DFT-PBEsol predicts that orthorhombic Ni10Zn3Si3 [Amm2] ((010) plane strained biaxially by -0.75%) has a V/N of 10.9 Å³ per atom.
HSE06@PBE gives hexagonal WO3 [P6/mmm] (-0.5% uniaxial strain along [11-20]) a theoretical band gap of 2.17 eV. When WO3 (hexagonal, P6/mmm) is measured, the band gap is 2.74 eV (nanostructure, UV-vis diffuse reflectance).